Computed values

1. PbSnSTe (R3m, No. 160), Ga replacing Pb (Ga_Pb), 1 in 7: GGA-PBEsol lattice constant a 4.284 Å, lattice constant c 20.99 Å, mean distance from the doped site to its 6 nearest neighbours 3.001 Å, change in volume per atom -2.044 %
2. 2H-SnS2 (P-3m1), Al substituting for Sn, under -1.2% of biaxial strain in the (0001) plane, 1 in 9: r²SCAN+D3(BJ) (remark: doubtful: it includes the strain energy of another functional's geometry) substitution energy -0.33 eV
3. fluorite-type BaCl2, (1 1 0)-oriented surface, 15.5 Å film: PBEsol+D3(BJ) ionization potential 5.93 eV
4. InAl5N6 (P3m1, No. 156), Ge replacing Al (Ge_Al) (site 1 of 5), 1 in 20: MACE-MPA-0 (machine-learned potential) substitution energy 2.54 eV
5. Hf2Zr3S10, P replacing S (P_S) (site 2 of 5) in a sheet, 1 in 20: revPBE (remark: doubtful: it includes the strain energy of another functional's geometry) substitution energy 2.71 eV
6. Ti3CN2 (P-3m1, No. 164), neutral missing C atom (v_C), 48-atom cell, from the pure elements: GGA-PBEsol defect formation energy 1.03 eV
7. Nb3Ga2 (P4/mbm, No. 127): GGA-PBE energy of formation -0.36 eV per atom
8. Sn4GeSi3 (Pmm2, No. 25): SevenNet-l3i5+D3(BJ) (machine-learned potential) bulk modulus 62 GPa
9. Ga2TeSe, sheet: GGA-PBE (remark: doubtful) electron affinity 3.98 eV
10. ScGaO3 (R-3, No. 148), Zn replacing Sc (Zn_Sc), 1 in 8: GGA-PBE substitution energy 6.99 eV
11. MgPbI4 (P-3m1, No. 164), neutral missing I atom (v_I) (next to 3 Pb), 24-atom cell: PBE+D3(BJ) net spin moment of the cell 1.001 μB, largest spin moment on one atom 0.129 μB
12. Hf2ZrCN2 (Imm2), neutral Zr vacancy, 30-atom cell, from the pure elements: r²SCAN defect formation energy 3.84 eV
13. Pt2GeSi (P21/m, No. 11), (0 1 0)-oriented surface, 7.3 Å film: MACE-MPA-0 (machine-learned potential) surface energy 1.21 J/m²
14. MnFePtNi (P4mm), Ag substituting for Fe, 1 in 8: LDA lattice constant a 2.624 Å, lattice constant c 6.985 Å, mean distance from the doped site to its 12 nearest neighbours 2.630 Å, change in volume per atom 1.429 %
15. SnGeSiN4 (P21/m, No. 11), (0 1 0)-oriented surface, 7.9 Å film: HSE03 calculated smallest direct gap 0.922 eV
16. anatase-type ZrO2, (1 0 0)-oriented surface, 10.1 Å film: rigid-ion Morse (force field) surface energy 2.06 J/m² [experiment: ZrO2 (monoclinic, P21/c): mean surface energy 2.9 J/m² (surface enthalpy, hydrated surface, averaged over facets, calorimetry on nanoparticles)]
17. Si2CGe (R3m), neutral C-on-Ge antisite, under +0.5% of biaxial strain in the (0001) plane (on the ordered crystal's own axes), 28-atom cell: LDA density of states within about 0.4 eV of the Fermi level 0.179 states/eV per atom
18. Ruddlesden–Popper Cs2CdCl4, (1 0 0)-oriented surface, 5.4 Å film: HSE calculated band gap 4.83 eV [experiment: Cs2CdCl4 (Ruddlesden-Popper n=1, I4/mmm): optical gap 4.91 eV (nanostructure, 11 nm, diffuse reflectance UV-vis)]
19. Cd2SSe (R-3m, No. 166), neutral Se-on-S antisite defect (Se_S), 28-atom cell: vdW-DF2 density of states within about 0.4 eV of the Fermi level 0.126 states/eV per atom
20. WS2, neutral S-on-W antisite defect (S_W) in a sheet, 36-atom cell, W-rich: GGA-PBE defect formation energy 7.23 eV
21. InAl2Ga3N6 (P1): GGA-PBEsol hole mass (harmonic mean over directions) 0.506 m_e, energy of mixing from InGa5N6 and InAl5N6 in the R3 structure 1.363 meV/atom
22. Al5P3As2 (Cm, No. 8), neutral missing P atom (v_P) (site 3 of 3), 30-atom cell: PBE0 (remark: doubtful) net spin moment of the cell 1 μB
23. TaC, slab model of the (001) surface, about 11 Å thick: PBE+SOC calculated band gap 0.00 eV
24. GaAlBi2 (P3m1, No. 156): GGA-PBEsol lattice constant a 4.466 Å, lattice constant c 7.355 Å, density 6.726 g/cm³, mean distance to the nearest neighbour 2.739 Å, shortest distance between two atoms 2.739 Å